Computed values

1T-TaS2, two-dimensional crystal, thickness of 2 layers by DFT (LDA) => work function 5.38 eV [observed: TaS2 (P-3m1): work function = 5.2 eV]
(100)-oriented monoclinic NiRu surface (C2/m), slab thickness = 8.3 Å by DFT-PBE => work function 4.87 eV
ZnMnS2, (110)-oriented film, slab thickness ca. 7 Å, Miller indices {100} in the underlying cubic lattice, Mg substitution at the outermost Mn positions by DFT-r2SCAN (remark: doubtful) => work function 3.90 eV
RhTe2 (Pnnm), (100) surface, 5.4 Å film by DFT-PBE => work function 4.65 eV
(100)-oriented tetragonal ordered Hf0.5Zr0.5C surface (P4/nmm), slab thickness = 6.6 Å by DFT-PBE => work function 3.19 eV
(010)-oriented monoclinic Ni4CaSrAs4 surface (C2/m), slab thickness = 4.1 Å by DFT-PBEsol => work function 4.01 eV
(010)-oriented monoclinic Ga8ScBa surface (C2/m), slab thickness = 4.6 Å by DFT-PBEsol => work function 3.85 eV
(111)-oriented cubic Cu surface (Fm-3m), slab thickness = 12.6 Å by DFT-PBEsol => work function 4.89 eV [observed: work function = 4.94 eV (fcc, (111) face, photoemission spectral width with He I)]